Mg6HfO8 (Fm-3m) by HISS -> calculated VBM–CBM gap 7.5 eV
ZnSiO3 (Amm2) by HSE06 -> density ρ 3.593 g/cc, mean nearest-neighbour (NN) spacing 1.696 Å, a 2.882 Å, b 5.420 Å, cell parameter along the c axis 8.371 Å, average Si-site bond length (4 nearest neighbors) 1.648 Å; vs experiment: ZnSiO3 (amorphous): density = 3.86 g/cm³ (glass)
Al2B3N5 (R3m), at 20 GPa by PET-OMat-S (machine-learned potential) -> average κ_L at 300 K 139.7 W m-1 K-1, κ_L perpendicular to c at 300 K 170.5 W m-1 K-1, average lattice thermal conductivity of the isotopically pure crystal at 300 K 149.3 W m-1 K-1
ZrTa2C (Cmmm) by PET-OMat-S (machine-learned potential) -> V/N 16 Å^3/atom
ordered Si0.5Ge0.5O2 (Cc) by HSE06 -> calculated VBM–CBM gap 6.7 eV
LaZrAg2Sb2 (P-3m1) by AM05 -> E_f -0.5 eV per atom
CaSbO2Cl (P21/m), +2% biaxial strain in the (001) plane, other dimensions held by HSE06 -> calculated smallest valence-to-conduction band gap at the same k-point 4.884 eV
Ti2Cr2C3 (C2/m) by PBEsol (remark: without LO-TO splitting) -> top zone-centre optical mode 772 cm-1
K2YScTe4 (P2/m) by PBEsol -> bulk modulus K 31 GPa
tetragonal Ba2YTaO6 by HSE06 -> V/N 15 Å^3/atom
1T-PtS2 by MACE-MPA-0+D3(BJ) (machine-learned potential) (remark: without LO-TO splitting) -> top zone-centre optical mode 325 cm-1; vs experiment: PtS2 (P-3m1): highest zone-centre phonon = 343 cm⁻¹ (film, Raman)
La5NaS8 (I-4) by PET-OMat-S+D3(BJ) (machine-learned potential) -> Hill shear modulus 37.77 GPa, isotropic Young's modulus in the Voigt–Reuss–Hill (VRH) scheme 96.04 GPa, C11 132.6 GPa, C12 33.57 GPa, C13 40.63 GPa, C33 135.9 GPa